Simulation summary

GGA-PBEsol predicts that BNZr3 (R-3) (keeping the Zr3CN lattice) has a density of states N(E) averaged over approximately E_F ± 0.2 eV of 0.648 states/eV per atom. r2SCAN meta-GGA predicts that Al2CdTe4 (I422) has a density of states N(E) averaged over approximately E_F ± 0.2 eV of 0.164 states/eV per atom. AM05 predicts that TiTa2Ge2Si4 (C222) has a density of states N(E) averaged over approximately E_F ± 0.2 eV of 0.249 states/eV per atom. DFT-LDA gives Au3Cu2Sn (R32) a density of states N(E) averaged over approximately E_F ± 0.2 eV of 0.368 states/eV per atom. GGA-PBEsol predicts that MnNi4 (Immm) has a density of states N(E) averaged over approximately E_F ± 0.2 eV of 1.608 states/eV per atom, a DOS spin polarization near E_F of -16.40 %, a Voigt–Reuss–Hill shear modulus of 95.45 GPa, a Young's modulus (Voigt–Reuss–Hill average) of 239.6 GPa, a maximum site-projected spin moment of 2.565 μ_B and a ν_VRH of 0.255. Experimentally, MnNi4 (alloy, Fm-3m) has a Young's modulus of 191 GPa (nanoindentation). Experimentally, Ni0.8Mn0.2 (alloy) has an ordered moment of 0.98 μB (for Mn, 96 K, in 20 kOe field, neutron diffuse scattering). GGA-PBEsol predicts that NiPRh (P-62m) has a density of states N(E) averaged over approximately E_F ± 0.2 eV of 0.476 states/eV per atom. r2SCAN meta-GGA predicts that AuInNi (Imma) (+1% uniaxial strain parallel to [010]) has a density of states N(E) averaged over approximately E_F ± 0.2 eV of 0.431 states/eV per atom, an elastic strain energy of 0.398 meV atom⁻¹ and a uniaxial tensile stress (negative in compression) of 0.765 GPa. DFT-LDA predicts that CGe2Sn (R3m) (under an applied pressure of 6 GPa) has a density of states N(E) averaged over approximately E_F ± 0.2 eV of 0.052 states/eV per atom. vdW-DF-cx predicts that InRh3 (I4/mmm) (keeping the Pd3In lattice) has a density of states N(E) averaged over approximately E_F ± 0.2 eV of 1.154 states/eV per atom and a mean Fermi speed of 1.714 10⁵ m/s. SOGGA predicts that As2Bi2HgIn (Pm) has a density of states N(E) averaged over approximately E_F ± 0.2 eV of 0.413 states/eV per atom. rev-vdW-DF2 predicts that C2SiVW2 (Amm2) has a density of states N(E) averaged over approximately E_F ± 0.2 eV of 0.522 states/eV per atom. GGA-PBEsol predicts that Ga2Al2N3As (P3m1) (+3% biaxial strain in the (0001) plane, other dimensions held) has a density of states N(E) averaged over approximately E_F ± 0.2 eV of 0.129 states/eV per atom, an elastic strain energy of 21.40 meV atom⁻¹ and a half-trace of the in-plane stress tensor (compression negative) of 7.939 GPa. N12-SX gives La2Mg (Cmcm) a density of states N(E) averaged over approximately E_F ± 0.2 eV of 0.932 states/eV per atom. LDA (VWN) predicts that PtTe (R-3m) (+1.2% uniaxial strain parallel to [1-100]) has a density of states N(E) averaged over approximately E_F ± 0.2 eV of 0.471 states/eV per atom and a mean Fermi speed of 7.886 10⁵ m/s. GGA-PBEsol gives Pt3Ni2 (C2/m) (on the lattice of Rh3Ni2) a density of states N(E) averaged over approximately E_F ± 0.2 eV of 1.646 states/eV per atom, a DOS spin polarization near E_F of -16.33 % and a maximum site-projected spin moment of 0.410 μ_B. PBEsol+SOC gives SrCuGe3 (I4mm) a density of states N(E) averaged over approximately E_F ± 0.2 eV of 0.233 states/eV per atom.